formula	space group	functional	volume per atom [A^3/atom]	measured
Mn15Ge5C4	P4/m	r²SCAN	13.2	-
trigonal Ni2Ir11CdSn12Bi2	P-3m1	r²SCAN	20.0	-
rhombohedral SrGa2P2	R-3m	r2SCAN+rVV10	22.1	-
Li2P2Se6	C2/m	r2SCAN+rVV10	24.6	-
orthorhombic CuI	Pnma	vdW-DF3-opt2	26.0	CuI (F-43m): volume = 27.74 Å³/atom (diffraction)
triclinic TiO2(HF)·H2O	P-1	r2SCAN+rVV10	8.6	-
V2W3Sn	I4/mmm	r²SCAN	16.4	-
LiSr2Mg2ScN4	P21	r²SCAN	14.5	-
Ba3CrNb32O56	P1	r²SCAN	12.5	-
BaHf2SnS6	Pmc21	r2SCAN+rVV10	23.8	-
cubic ScPd7	Fm-3m	r²SCAN	15.3	-
chalcopyrite AgAlSe2	I-42d	r2SCAN+rVV10	24.3	volume = 23.83 Å³/atom (diffraction)